Q: What does PBE give for a free-standing 2D crystal of InS?
A: The valence band maximum below the vacuum level is 6.40 eV.

Q: What does optB88-vdW give for a free-standing 2D crystal of monoclinic MoReS₄ [C2/m] (2 ML)?
A: The vacuum work function is 4.65 eV.

Task: estimate the PBEsol result for the (100) surface plane of orthorhombic ordered AlP₀.₆As₀.₄ [Imm2] (film 3.9 angstroms in thickness).
Answer: electron affinity χ 3.81 eV

Task: estimate the PBE result for the (112̄0) surface plane of trigonal ordered Sn₀.₇₅Ge₀.₂₅ [P3m1] (H-capped slab of thickness 9.1 Å).
Answer: valence band maximum below the vacuum level 4.72 eV

Task: estimate the MACE-MPA-0 (machine-learned potential) result for P substituting for S (next to 4 Cd) in Cd3Hg2S3Se2 [R3m] (1 in 12).
Answer: substitution energy 1.35 eV

Q: What does r²SCAN+rVV10 give for orthorhombic Ge₄TiV [F222]?
A: The density of states within about 0.4 eV of the Fermi energy is 0.434 states/eV per atom.

Q: What does PBE give for monoclinic ordered GeTe₀.₅S₀.₅ [Pm]?
A: The highest Γ-point phonon frequency of the simulation cell is 259.9 cm-1 and the mixing energy relative to GeTe and GeS in the R3m structure is 36.46 meV per atom.

Q: What does r2SCAN give for InGaAl2Sb4 [Cm]?
A: The computed E_gap is 0.80 eV.

Q: What does PBEsol give for a neutral Ti-on-Ge antisite in TiGeO4 [I41/a] (24-atom cell)?
A: The average outward movement of the atoms coordinating the defect site is 0.068 angstrom and the maximum host-atom displacement is 0.120 angstrom.

Task: estimate the PET-MAD-S 1.6 (machine-learned potential) result for the Ga_Si defect in tetragonal ordered Ge₀.₇₅Si₀.₂₅ [P4̄m2] (1-in-8 replacement).
Answer: substitution energy -0.25 eV

Q: What does r2SCAN give for the (001) surface plane of monoclinic ordered Hf₀.₅Ti₀.₅O₂ [P2/c] (film 7.7 angstroms in thickness)?
A: The surface energy γ is 1.26 J/m2.

Task: estimate the revPBE result for rhombohedral BiNa₂O₆V [R3].
Answer: volume 14.1 Å^3/atom

Task: estimate the PET-OMat-S (machine-learned potential) result for trigonal ordered Ga₀.₅Al₀.₅N [P3m1].
Answer: volume 11.2 Å^3/atom

Q: What does PBEsol+D3 give for a free-standing 2D crystal of monoclinic ordered BiSbSe₀.₅Te₂.₅ [C2/m] (3 ML)?
A: The electron affinity χ is 4.68 eV.

Q: What does WC give for the (110) surface plane of body-centered cubic Mo (film 6.7 angstroms in thickness) (remark: doubtful: it includes the strain energy of another functional's geometry)?
A: The surface energy γ is 3.21 J/m2.
In the lab, Mo (Im-3m) shows a mean surface energy of 3 J/m².

Q: What does PBE0@PBE give for a neutral S-on-Ge antisite in GeS2 [Ibam] (under -2.4% of biaxial strain in the (001) plane, 36-atom cell)?
A: The computed widest band gap in the vicinity of the Fermi level is 2.263 eV and the computed HOMO-LUMO gap is 2.263 eV.
Experiment gives undoped GeS2 (amorphous) an optical gap of 3.2 eV (298 K, approximate).

Q: What does PET-OMAD-S (machine-learned potential) give for hcp Al [P6₃/mmc]?
A: The volume is 16.3 Å^3/atom.
Experiment gives Al (Fm-3m) a volume of 16.41 Å³/atom (diffraction).

Task: estimate the PBEsol result for HgMg2ZnS2Te2 [P1].
Answer: volume 26.9 Å^3/atom

Q: What does PBE give for tetragonal Pb₄S₄SeSn [I4mm]?
A: The computed E_g (direct) is 0.387 eV.

Task: estimate the PBE+D3(BJ) result for a free-standing 2D crystal of 3R-S₂W (3 ML) (remark: doubtful).
Answer: electron affinity χ 3.89 eV

Q: What does Buckingham (force field) give for the (110) surface plane of anatase (O₂Ti) (film 5.3 angstroms in thickness)?
A: The surface energy γ is 2.16 J/m2.
Measurements on O2Ti (anatase, I41/amd) find a mean surface energy of 0.7 J/m².

Task: estimate the PBE result for the (100) surface plane of tetragonal In₃P₂Sb [I4̄m2] (film 8.8 angstroms in thickness).
Answer: surface energy γ 0.43 J/m2

Q: What does PBE+D3 give for the (112̄0) surface plane of trigonal ordered In₀.₅Ga₀.₅As₀.₅Sb₀.₅ [P3m1] (film 6.4 angstroms in thickness)?
A: The computed E_gap is 0.38 eV.

Q: What does r²SCAN+rVV10 give for the neutral V_Cl defect in vacancy-ordered double perovskite Cl₆Cs₂Sn [Fm3̄m] (pure-element reservoirs, 36-atom supercell) (remark: doubtful: it includes the strain energy of another functional's geometry)?
A: The ΔE_f is 2.70 eV.

Q: What does PBEsol give for the (111) surface plane of bcc Fe (film 5.7 angstroms in thickness)?
A: The density of states within about 0.2 eV of the Fermi energy is 1.140 states/eV per atom, the spin polarisation in the vicinity of the Fermi level is -62.00 % and the max. atomic spin moment m_s is 3.080 μB.

Q: What does PBE give for the (100) surface plane of tetragonal ordered SrHf₀.₅Zr₀.₅O₃ [I4/m] (film 5.8 angstroms in thickness)?
A: The electron affinity χ is 1.69 eV.

Q: What does HSE06@PBE give for the (100) surface plane of orthorhombic GeHfO₄ [Cmmm] (film 9.8 angstroms in thickness)?
A: The computed E_gap is 2.19 eV.

Task: estimate the r2SCAN result for orthorhombic ordered In₀.₂₅Ga₀.₅Al₀.₂₅P [Amm2].
Answer: harmonic average of the effective mass of holes over crystal directions 0.271 m₀

Task: estimate the rVV10 result for orthorhombic BaBr₆Th [Pmma] (remark: doubtful: this method may have relaxed the cell to another structure than the given one).
Answer: computed widest band gap in the vicinity of the Fermi level 2.426 eV and computed HOMO-LUMO gap 2.426 eV

Task: estimate the PBE+D3(BJ) result for the neutral V_Ga defect (next to 1 Ga and 3 Se) in trigonal ordered In₀.₂₅Ga₀.₇₅Se₀.₅S₀.₅ [P3m1] (periodic cell with 32 atoms) (remark: doubtful: the moment doesn't fit the electron count, so bands are partly filled on this k-mesh).
Answer: net spin magnetic moment per cell 0.778 μB and max. atomic spin moment m_s 0.121 μB

Task: estimate the r²SCAN+D4 result for monoclinic SeTe [C2] (remark: doubtful: it includes the strain energy of another functional's geometry).
Answer: mixing enthalpy (reference states: Te and Se, both in space group P3121) -22.10 meV per atom

Task: estimate the PBEsol result for triclinic ordered Si₁.₅Ge₀.₅As₂O [P1].
Answer: crystallographic density D_x 4.047 g/cc, mean NN distance 1.963 angstrom, lattice parameter a 6.056 angstrom, unit-cell parameter b 6.079 angstrom, lattice constant c 6.150 angstrom and nearest-neighbor distance averaged over Si atoms 1.669 angstrom